First-principles data

CdSn3O4 (space group C2/m) / LDA / atomic volume: 15.6 A^3/atom
GeSi6C7 (space group R3m), under 6 GPa pressure / r²SCAN+rVV10 / calculated energy band gap: 0.00 eV
GaInCdSe4 (space group I-4), -3% equibiaxial strain in (110) / GLLB-SC / hole effective mass (harmonic mean over directions): 0.324 m₀
CuNiHf2 (space group Amm2), -0.8% equibiaxial strain in (010) / PBEsol (remark: doubtful) / strain along the (010) plane normal: 0.986 %
MnSe (space group I-4m2), +2% biaxial strain in the (110) plane, other dimensions held / PBE / magnetic moment: 0.00 Bohr magnetons per atom
Ba2GeTe3 (space group P-3m1) / PBE / average electron effective mass: 0.24 m₀
InAlSc3YN6 (space group Pmm2), uniaxially strained by +1.6% along [100] / LDA / average electron effective mass: 0.35 m₀
lonsdaleite (carbon) / PBEsol / crystal density: 3.542 g/cm^3 / mean NN distance: 1.535 angstrom / lattice parameter a: 2.500 angstrom / unit-cell parameter c: 4.162 angstrom / ⟨d⟩ from the C site to its 4 NNs: 1.541 angstrom; vs experimental value: a = 2.518, c = 4.183 Å (polycrystal, XRD Rietveld refinement); C (hexagonal diamond (lonsdaleite, 2H), P63/mmc): density = 3.52 g/cm³ (theoretical density from lattice constants)
Sc2InGaAl2N6 (space group C2), at 16 GPa / MACE-MPA-0 (machine-learned potential) / atomic volume: 9.8 A^3/atom
PbZr2Si3 (space group C2/m) / PBE / crystal density: 6.916 g/cm^3 / mean NN distance: 2.618 angstrom / lattice parameter a: 15.22 angstrom / b lattice parameter: 3.849 angstrom / unit-cell parameter c: 7.773 angstrom / angle between the a and c axes of the conventional cell: 90.88 degrees
GeSi3O8 (space group C2), -2% equibiaxial strain in (001) / PBEsol / hole effective mass (harmonic mean over directions): 2.386 m₀ / strain energy: 2.329 meV atom⁻¹ / ⟨σ_∥⟩ (tension positive): -1.095 GPa
Cd5S2SeTe2 (space group R3m) / HSE06 / calculated direct gap E_g,dir: 0.858 eV
TiSi (titanium monosilicide) (space group Cmmm), -1.5% equibiaxial strain in (001) / PET-OMAD-S (machine-learned potential) / atomic volume: 13.8 A^3/atom
rock-salt calcium selenide (space group Fm-3m) / PBE+D3 / mean high-frequency relative permittivity: 5.691 / zero-frequency electronic refractive index (directional average): 2.386 / optical anisotropy Δn (n_e − n_o): 0.000; vs experimental value: electronic permittivity = 5.04 (rock-salt), refractive index = 2.274 (B1, at 589 nm)
NbTaC2 (space group P-6m2) / PBEsol / E_f: -0.56 eV per atom
cubic VCaO3 (space group Pm-3m) / SCAN / DOS near E_F (about ±0.2 eV): 0.283 states/eV per atom
K3Rb2Cl5 (space group C2/m), +1% equibiaxial strain in (001) / SevenNet-0+D3(BJ) (machine-learned potential) / strain energy: 0.548 meV atom⁻¹ / ⟨σ_∥⟩ (tension positive): 0.308 GPa
Sn3GeSi2N8 (space group C2), +1.6% uniaxial strain along [010] / PBE / hole effective mass (harmonic mean over directions): 1.587 m₀ / strain energy: 1.112 meV atom⁻¹ / uniaxial normal stress (compression negative): 1.817 GPa
V2O5 (vanadium(V) oxide), atomically thin sheet / r2SCAN / electron affinity (EA): 7.35 eV
KLaRu2O6 (space group I-42m), -1.5% biaxial strain in the (001) plane / LAK / magnetic moment: 0.40 Bohr magnetons per atom
Ga2Ag2Se3Te (space group P3m1) / rev-vdW-DF2 / atomic volume: 26.9 A^3/atom
TiHf3O8 (space group I-42m), uniaxially strained by -1.2% along [110] / PET-MAD-S 1.6 (machine-learned potential) / strain energy: 0.341 meV atom⁻¹ / uniaxial normal stress (compression negative): -0.678 GPa
WTiSi4 (space group F222) / PBEsol / total DOS at the Fermi energy: 0.325 states/eV per atom
PbSeO3 (space group P21/m), +1.6% biaxial strain in the (001) plane / r²SCAN+rVV10 / calculated energy band gap: 3.40 eV; vs experimental value: unstrained PbSeO3 (P21/m): band gap = 3.17 eV